Computed values

naquite (iron monosilicide), P = 1.5 GPa
functional: r2SCAN+rVV10
calculated band-gap energy: 0.32 eV
measured: FeSi (P213) at ambient pressure: band gap 0.06 eV (electrical transport)

boron nitride (#216), -2% isotropic strain within the (001) plane
functional: RPBE
mean atomic volume: 5.8 Å3/atom
measured: unstrained BN (F-43m): volume 5.91 Å³/atom (diffraction)

NaCl-type scandium arsenide, P = 15 GPa
functional: LDA
K0: 156 GPa

Ge3Si (#115), -3% isotropic strain within the (001) plane
functional: PBEsol
K0: 88 GPa

TiCuAl2 (P3m1)
functional: PBEsol
lowest ω_opt(Γ) (< 0 if imaginary): 76.06 cm-1

cubic rhenium trioxide, -1% isotropic strain within the (111) plane
functional: AM05
⟨vF⟩: 8.936 10⁵ m/s
E_strain: 2.661 meV atom⁻¹
average of the two in-plane principal stresses (tension taken as positive): -3.145 GPa

cadmium sulfide (#186), in the unit cell of CdSe
functional: r²SCAN
effective mass of electrons: 0.14 mₑ
measured: unstrained CdS (P63mc): electron mass 0.2 m_e (at Γ)

YTl (#166)
functional: PBEsol
a: 5.285 Å
unit-cell parameter c: 6.475 Å
mass per unit volume: 9.329 g/cm³
mean nearest-neighbor separation: 3.236 Å
average distance d_avg from Tl to the 8 nearest atoms: 3.237 Å

half-Heusler YNiSb
functional: PBEsol
mean atomic volume: 20.6 Å3/atom
measured: volume 20.96 Å³/atom (diffraction)

BaAlSiH (#156)
functional: HSE06@PBE
calculated band-gap energy: 1.16 eV

WIr2Al (#123)
functional: PET-MAD-S 1.6 (machine-learned potential)
single-crystal elastic constant C44: 169.2 GPa
νH: 0.239
speed of sound (longitudinal, polycrystalline): 5.008 km/s
isotropic aggregate VS: 2.934 km/s
Debye temperature (elastic): 399.6 K

zinc-blende AlP (F-43m), at 1 GPa
functional: LDA
calculated band-gap energy: 1.40 eV
measured: AlP (zincblende, F-43m) at ambient pressure: band gap 2.42 eV (300 K, indirect)

Rb4IF3 (#221)
functional: LDA
mean atomic volume: 30.2 Å3/atom

LiPb2Sn (#225)
functional: rev-vdW-DF2
lowest ω_opt(Γ) (< 0 if imaginary): 47.66 cm-1

gamma-molybdenum monocarbide, ε_[11-20] = +1.5%, uniaxial
functional: PBEsol
density of states within about 0.2 eV of the Fermi energy: 0.212 states/eV per atom
⟨vF⟩: 5.702 10⁵ m/s
Drude ħω_p (rms average over x, y and z): 4.277 eV
ρ × λ (directional average): 16.15 10⁻¹⁶ Ω m²
E_strain: 3.917 meV atom⁻¹
uniaxial tensile stress (negative in compression): 7.982 GPa

TaSiN2 (#156)
functional: PBEsol
remark: without LO-TO splitting
highest phonon wavenumber at q = 0 (without LO–TO splitting): 940 cm-1

body-centered cubic molybdenum
functional: PBEsol
remark: doubtful
bulk resistivity at room temperature: 5.3 μΩ cm
measured: resistivity 5.6 μΩ cm

TiMo3 (#123)
functional: r²SCAN
bulk resistivity at room temperature: 7.4 μΩ cm

MoPt (Pmma)
functional: PBEsol
bulk resistivity at room temperature: 21.1 μΩ cm

CsBi2 (Fd-3m)
functional: PET-OMAD-S (machine-learned potential)
mean atomic volume: 37.1 Å3/atom

TaMoC2 (#187)
functional: PBEsol
remark: without LO-TO splitting
highest phonon wavenumber at q = 0 (without LO–TO splitting): 733 cm-1

Ga2AlN3 (#156), +1% isotropic strain within the (0001) plane
functional: PBEsol
calculated minimum direct band gap: 2.228 eV
measured: Ga2AlN3 (alloy, P63mc): band gap 4.09 eV (film, photoluminescence peak)

NaCl-type barium selenide
functional: PBEsol
shear modulus (VRH average): 22.79 GPa
isotropic Young's modulus in the Voigt–Reuss–Hill (VRH) scheme: 57.55 GPa
single-crystal elastic constant C11: 93.53 GPa
single-crystal elastic constant C12: 13.78 GPa
single-crystal elastic constant C44: 15.39 GPa

VTaB2 (#187), in the unit cell of VTaC2
functional: PBEsol
⟨vF⟩: 4.351 10⁵ m/s
Drude ħω_p (rms average over x, y and z): 2.751 eV
unscreened plasma energy in the basal plane: 2.242 eV
Drude plasma energy ħω_p along the c axis: 3.558 eV
ρ × λ (directional average): 32.83 10⁻¹⁶ Ω m²
basal-plane resistivity scaling figure of merit (ρ0λ): 45.56 10⁻¹⁶ Ω m²